Simulation summary

2H-SiC [P63mc] by GGA-PBE → hole conductivity effective mass (directional harmonic mean) 0.703 m_0 [lab value: SiC (6H, P63mc): hole mass = 1 m_e (p-type, Hall measurements)]
Cd2V2O7 (cadmium pyrovanadate) [Fd-3m], fixed Cd2Ta2O7 cell by TPSS (remark: doubtful) → hole conductivity effective mass (directional harmonic mean) 0.951 m_0
ferroelectric orthorhombic zirconia, biaxial ε∥ = +2%, (100) plane by GGA-PBEsol → hole conductivity effective mass (directional harmonic mean) 1.808 m_0, ΔE vs. the undeformed cell 11.46 meV/atom, average in-plane normal stress (+ tensile, − compressive) 8.117 GPa
BaSr3Si4N8 [Cm], +1.5% biaxial strain in the (001) plane by revPBE+D3(BJ) → hole conductivity effective mass (directional harmonic mean) 0.839 m_0
ordered Sn0.25Ge0.75Se, ultrathin sheet, strained +0.8% along both in-plane axes by GGA-PBE → hole conductivity effective mass (directional harmonic mean) 0.251 m_0, ΔE vs. the undeformed cell 0.741 meV/atom, average in-plane stress (tensile positive) 0.381 N/m
orthorhombic Cu2MnGeS4 by TASK → hole conductivity effective mass (directional harmonic mean) 0.565 m_0, maximum atom-resolved spin moment 4.381 μ_B [lab value: ordered moment = 4.3 μB (for Mn, neutron diffraction)]
LaAlO3 (lanthanum aluminate) [Imma], biaxial ε∥ = +3.6%, (001) plane by r2SCAN+D4 (remark: doubtful) → hole conductivity effective mass (directional harmonic mean) 1.626 m_0
CsCl-type rubidium chloride by GGA-PBE → hole conductivity effective mass (directional harmonic mean) 1.447 m_0
LiAgB2H8 [P3m1] by GGA-PBEsol (remark: doubtful) → hole conductivity effective mass (directional harmonic mean) 0.678 m_0
NaMnBi [P4/nmm], +1.5% biaxial strain in the (110) plane by TASK → hole conductivity effective mass (directional harmonic mean) 0.314 m_0, maximum atom-resolved spin moment 4.344 μ_B [lab value: unstrained NaMnBi (PbFCl type, P4/nmm): ordered moment = 4.58 μB (for Mn, extrapolated to 0 K)]
GaB3N2P2 [Pmm2] by PBE+D3(BJ) → hole conductivity effective mass (directional harmonic mean) 0.352 m_0
W2MoS6, ultrathin sheet, uniaxial ε = +1.2% along the shortest lattice translation by GGA-PBEsol (remark: doubtful) → hole conductivity effective mass (directional harmonic mean) 0.454 m_0